First-principles data

1. Zr8Al2C3N3 [P-3m1]: r2SCAN lattice constant a 3.299 angstrom, c-axis length 25.04 angstrom
2. intermetallic AuAg4 [I4/mmm]: r2SCAN lattice constant a 2.883 angstrom, c-axis length 20.83 angstrom, density 12.06 g/cc, mean nearest-neighbour (NN) spacing 2.883 angstrom, shortest nearest-neighbor distance 2.883 angstrom
3. GaPbBO4 [Pnma]: r2SCAN lattice constant a 7.047 angstrom, unit cell dimension b 5.918 angstrom, c-axis length 8.261 angstrom [expt.: a = 6.994, b = 5.893, c = 8.249 Å (X-ray diffraction, on the paper's own axes)]
4. vanadium tantalum carbide (VTaC2) [P3], Nb_Ta defect (site 3 of 3), 1 of 9 replaced: r2SCAN lattice constant a 5.181 angstrom, c-axis length 5.808 angstrom, mean dopant-site bond length (CN = 6) 2.252 angstrom, relative change in volume per atom 0.047 %
5. Al4N2PAs [P3m1], C substituting for As, 1 in 4: r2SCAN lattice constant a 3.448 angstrom, c-axis length 11.38 angstrom, mean dopant-site bond length (CN = 4) 1.931 angstrom, relative change in volume per atom -5.373 %
6. Ta2WMoN4 [P3m1]: r2SCAN lattice constant a 2.882 angstrom, c-axis length 11.61 angstrom
7. intermetallic Y2Pt3ZnGa4 [P-4m2]: r2SCAN lattice constant a 4.139 angstrom, c-axis length 10.69 angstrom
8. intermetallic ScNi5Ga7 [Imm2], Si_Ga defect (next to 7 Ga, 6 Ni and 1 Sc), dopant: Si, 7.14%: r2SCAN lattice constant a 4.988 angstrom, unit cell dimension b 8.466 angstrom, c-axis length 8.223 angstrom, mean dopant-site bond length (CN = 14) 2.799 angstrom, relative change in volume per atom -0.606 %
9. Hf5In3 [P4/mmm]: r2SCAN lattice constant a 3.115 angstrom, c-axis length 18.01 angstrom, density 11.76 g/cc, mean nearest-neighbour (NN) spacing 3.097 angstrom, shortest nearest-neighbor distance 3.083 angstrom
10. VIr8 [I4/mmm]: r2SCAN lattice constant a 8.127 angstrom, c-axis length 3.826 angstrom, density 20.88 g/cc, mean nearest-neighbour (NN) spacing 2.663 angstrom, shortest nearest-neighbor distance 2.639 angstrom
11. rock-salt SnSe [Fm-3m]: PBEsol lattice constant a 5.942 angstrom, density 6.260 g/cc, mean nearest-neighbour (NN) spacing 2.971 angstrom, shortest nearest-neighbor distance 2.971 angstrom [expt.: a = 6.02 Å (halite, 298 K); SnSe (Pnma): density 6.18 g/cm³ (theoretical (fully dense) density)]
12. intermetallic Pt9Zn2Sn [P4/mmm], Pd_Pt defect (site 2 of 4), 1 of 18 replaced: r2SCAN lattice constant a 3.944 angstrom, c-axis length 11.79 angstrom, mean dopant-site bond length (CN = 12) 2.756 angstrom, relative change in volume per atom -0.078 %
13. fergusonite TaLuO4 [C2/c], Y_Lu defect, 1 of 4 replaced: HSE06 lattice constant a 6.926 angstrom, unit cell dimension b 10.88 angstrom, c-axis length 5.029 angstrom, mean dopant-site bond length (CN = 8) 2.351 angstrom, relative change in volume per atom 0.683 %
14. VBaS2O8 [R-3], W_V defect, 1 of 4 replaced: r2SCAN lattice constant a 4.939 angstrom, c-axis length 22.13 angstrom, mean dopant-site bond length (CN = 6) 2.184 angstrom, relative change in volume per atom 0.545 %
15. Ir2Zn2Ga [P4/mbm], Sn substituting for Zn, 1 in 12: r2SCAN lattice constant a 6.304 angstrom, c-axis length 3.899 angstrom, mean dopant-site bond length (CN = 15) 3.034 angstrom, relative change in volume per atom 1.354 %
16. intermetallic LaRhNiGa2 [P4/nmm]: r2SCAN lattice constant a 4.298 angstrom, c-axis length 9.720 angstrom, density 8.138 g/cc, mean nearest-neighbour (NN) spacing 2.597 angstrom, shortest nearest-neighbor distance 2.414 angstrom